crystal, space group, case, experiment, method, mean atomic volume [Å3/atom]
YC₂, P6/mmm, -, YC2 (I4/mmm): volume 13.95 Å³/atom (diffraction), DFT (PBEsol), 10
TiTaNb₂, P4mm, -, -, PET-OMat-S (machine-learned potential), 18
rock-salt KBr, Fm-3m, -, volume 35.94 Å³/atom (diffraction), r2SCAN+rVV10, 35
alpha-MgH₂, P4₂/mnm, -, volume 10.27 Å³/atom (diffraction), LAK, 10
T2-MgAl₂C₂, -, +0.8% biaxial strain in the (11-20) plane, "unstrained MgAl2C2 (P-3m1): volume 11.49 Å³/atom (298 K, diffraction)", PET-OMat-S (machine-learned potential), 12
α-GeTe, -, -, GeTe (Fm-3m): volume 27.27 Å³/atom (diffraction), DFT (PBE), 28
Ir, -, -, volume 14.15 Å³/atom (diffraction), SCAN, 14
zinc-blende InP, F-43m, at 4 GPa, InP (F-43m) at ambient pressure: volume 25.03 Å³/atom (diffraction), SCAN, 24
half-Heusler HfNiSi, -, -, -, r2SCAN meta-GGA, 16
B2 TiRu, Pm3̄m, at 1.5 GPa, TiRu (Pm-3m) at ambient pressure: volume 14.42 Å³/atom (diffraction), DFT (PBE), 15
KYS₂, R3̄m, -, "volume 25.54 Å³/atom (293 K, diffraction)", vdW-DF-C09, 25
V₂TaNbC₄, P4/mmm, -, -, r2SCAN meta-GGA, 10
BaHg, Pm3̄m, -, -, PET-OMAD-S (machine-learned potential), 34
wurtzite MgSe, P6₃mc, -2% biaxial strain in the (0001) plane, -, DFT (PBEsol), 26
antifluorite Li₂Se, -, -, volume 18.05 Å³/atom (diffraction), DFT (PBEsol), 18
hexagonal diamond Si, -, -, "Si (Fd-3m): volume 20.02 Å³/atom (300 K, diffraction)", GFN1-xTB (tight binding), 22